{"formula": "barium arsenide BaAs3", "sg": "No. 14", "xc": "rMS-RPBEl", "calculated Eg^dir [eV]": 1.462}
{"formula": "intermetallic Cs2NiBi2", "sg": "No. 63", "case": "lattice fixed to that of Cs2PdBi2", "xc": "HSE06", "calculated Eg^dir [eV]": 1.305}
{"formula": "lead hafnium sulfide PbHfS3", "sg": "No. 62", "xc": "PBEsol", "calculated Eg^dir [eV]": 1.148}
{"formula": "AgAlSiO4", "sg": "No. 82", "xc": "HSE06", "calculated Eg^dir [eV]": 3.270}
{"formula": "SiGe", "sg": "Cm", "xc": "HSE06", "calculated Eg^dir [eV]": 0.929}
{"formula": "KRbCd2Ir2Cl12", "sg": "C2", "xc": "WC", "calculated Eg^dir [eV]": 2.153}
{"formula": "C9H6FNO3Te", "sg": "No. 2", "xc": "HSE06+D3", "calculated Eg^dir [eV]": 2.608}
{"formula": "ordered Cd0.6Hg0.4S0.6Te0.4", "sg": "No. 119", "case": "uniaxial strain ∥ [001]: +2.4%, transverse dimensions constant", "xc": "HSE06", "calculated Eg^dir [eV]": 0.624, "E_strained − E_unstrained [meV/atom]": 2.777, "uniaxial normal stress (compression negative) [GPa]": 1.429}
{"formula": "chalcopyrite magnesium germanium diarsenide", "xc": "evGW@r2SCAN", "calculated Eg^dir [eV]": 1.891}
{"formula": "ordered RuAs1.5P0.5", "sg": "No. 6", "case": "biaxially strained by +2.4% in the (001) plane, cell otherwise fixed", "xc": "TASK", "calculated Eg^dir [eV]": 0.956}
{"formula": "ordered In0.6Al0.4P0.6As0.4", "sg": "No. 160", "case": "biaxially strained by -3.6% in the (0001) plane, cell otherwise fixed", "xc": "HSE06", "calculated Eg^dir [eV]": 1.668}
{"formula": "potassium silver gold arsenide K3Ag2AuAs2", "sg": "No. 12", "case": "biaxially strained by +2.4% in the (001) plane", "xc": "HSE06", "calculated Eg^dir [eV]": 1.705}
{"formula": "pyrochlore scandium pyrosilicate", "sg": "No. 227", "xc": "HSE06", "calculated Eg^dir [eV]": 5.744}
{"formula": "ordered MgS0.5Se0.25Te0.25", "sg": "No. 156", "xc": "GW (G₀W₀@PBE)", "calculated Eg^dir [eV]": 2.786}
{"formula": "copper zinc hafnium sulfide Cu2ZnHfS4", "sg": "No. 82", "xc": "r2SCANh", "calculated Eg^dir [eV]": 2.596}
{"formula": "In3Ga3PAs5", "sg": "No. 146", "xc": "HSE06", "calculated Eg^dir [eV]": 0.499}
{"formula": "C6H10N2O4", "sg": "Ibam", "case": "at 6 GPa", "xc": "DD-r2SCANH", "calculated Eg^dir [eV]": 3.326}
{"formula": "B2 strontium monoxide", "case": "at 15 GPa", "xc": "r2SCANh", "calculated Eg^dir [eV]": 4.052, "observed": "SrO (NaCl structure, Fm-3m) at ambient pressure: smallest direct gap = 5.79 eV (2 K, at X)"}
{"formula": "AlInS3", "sg": "R3m", "xc": "HSE06+D3", "remark": "doubtful: two programs disagree under rev-vdW-DF2", "calculated Eg^dir [eV]": 2.845}
{"formula": "ordered CdSnAs0.5Sb1.5", "sg": "No. 5", "case": "biaxially strained by -2.25% in the (100) plane", "xc": "HSE06", "calculated Eg^dir [eV]": 0.194}
{"formula": "coesite (SiO2)", "sg": "C2/c", "xc": "HSE06", "calculated Eg^dir [eV]": 7.841, "observed": "SiO2 (P42/mnm): optical gap = 8.75 eV (single crystal, 290 K, optical absorption threshold)"}
{"formula": "SiSn", "sg": "P3m1", "case": "-1.5% biaxial strain in the (0001) plane", "xc": "HSE06", "calculated Eg^dir [eV]": 1.285}
{"formula": "thallium lithium bismuth chloride TlLi2BiCl6", "sg": "No. 148", "xc": "DD-r2SCANH", "calculated Eg^dir [eV]": 5.367}
{"formula": "ZnAl4As4S", "sg": "No. 160", "xc": "HSE06", "calculated Eg^dir [eV]": 2.284, "Voigt–Reuss–Hill shear modulus [GPa]": 42.06, "aggregate Young's modulus Y (VRH) [GPa]": 106.1, "single-crystal elastic constant C11 [GPa]": 137.9, "single-crystal elastic constant C12 [GPa]": 45.86, "single-crystal elastic constant C13 [GPa]": 37.70}